Simulation summary

Formula	Space group	System	Functional	Remark	Result	expt.
Cu2HgSiSe4	Pmn21	-	WC	-	calculated band gap E_g 0.00 eV	-
Pd₃Al₇	Im-3m	-	r2SCAN	-	average volume per atom 16.6 Å³/atom	-
NbMoW5	Cm	-	MACE-MPA-0 (machine-learned potential)	without LO-TO splitting	ω_max(Γ) 239 1/cm	-
YBO2Se	Cmc21	-1.2% uniaxial strain along [010]	r2SCAN	-	average volume per atom 19.2 Å³/atom	-
Ag₅Tl₃	C2/m	-	SG4	doubtful: the cells may differ in a second way, such as a distortion that only some of them made, so their differences needn't come from the stated change	average DOS within approximately ±0.2 eV of the Fermi level 0.274 states/eV per atom	-
C2H6Cd	P21/c	at 6 GPa	rVV10	-	average volume per atom 8.0 Å³/atom	C2H6Cd (P21/c) at ambient pressure: volume 11.16 Å³/atom (150 K, diffraction)
L21 FeCo₂Ga	-	biaxial ε_∥ = -0.8%, (001) plane	PBEsol	-	average DOS within approximately ±0.2 eV of the Fermi level 0.296 states/eV per atom; avg. Fermi velocity v_F 5.754 10⁵ m/s; near-E_F spin polarization 45.80 %; maximum site-projected spin moment 2.715 μB; energy relative to the unstrained structure 1.161 meV/atom; average in-plane stress (tensile positive) -1.888 GPa	-
Ge (germanium)	P6/mmm	-	rSCAN	-	average volume per atom 18.6 Å³/atom	Ge (Fd-3m): volume 22.64 Å³/atom (298 K, diffraction)